Simulation summary

Q: What does PET-OMat-S (machine-learned potential) give for ScGaAlN₃ [I4mm] (remark: without LO-TO splitting)?
A: The top zone-centre optical mode is 699 cm^-1.

Task: estimate the GAM result for BaAuNiGa [R3m].
Answer: E_f -0.15 eV/atom

Task: estimate the HSE06 result for MgZnO2 [P-4m2] (at 20 GPa).
Answer: calculated band-gap energy 4.12 eV
When MgZnO2 (alloy, P63mc) is measured, the band gap is 4.5 eV (film).

Q: What does HSE06 give for K₂CaCd₂Te₄ [C2/m]?
A: The calculated band-gap energy is 2.09 eV.